Formula; Space group; lab value; Functional; Bulk modulus [GPa]
Ru4U2Y3; C2/m; -; DFT-r2SCAN; 105
TaCrO4; P2/c; TaCrO4 (alloy, P42/mnm): bulk modulus 181 GPa; r2SCAN+U; 224
BaLaRh4; F-43m; -; DFT-r2SCAN; 126
Ni2MgGd2; P4/mbm; -; DFT-r2SCAN; 70
Sr2Cu(AsO4)2; C2/m; -; r2SCAN+U; 64
Ga3Co6Mn6Ge; R3m; -; DFT-r2SCAN; 146
W2P3; C2/m; -; DFT-r2SCAN; 151
Zn2AsN3; Cmc21; -; DFT-r2SCAN; 170
Bi3Te2Se2; C2/m; -; r2SCAN+rVV10; 34
LuPtAl; Pnma; -; DFT-r2SCAN; 130
Ga5V2; P4/mbm; -; DFT-r2SCAN; 107
CrB-type SrGe; Cmcm; -; DFT-r2SCAN; 42
coesite (SiO2); -; bulk modulus 96 GPa (coesite, single crystal, isothermal, static compression); r2SCAN+rVV10; 105
Zr3Te2; I4/mmm; -; r2SCAN+rVV10; 53
Zn2As2O7; C2/m; -; DFT-r2SCAN; 122
double perovskite MoZnBa2O6; -; -; r2SCAN+rVV10; 147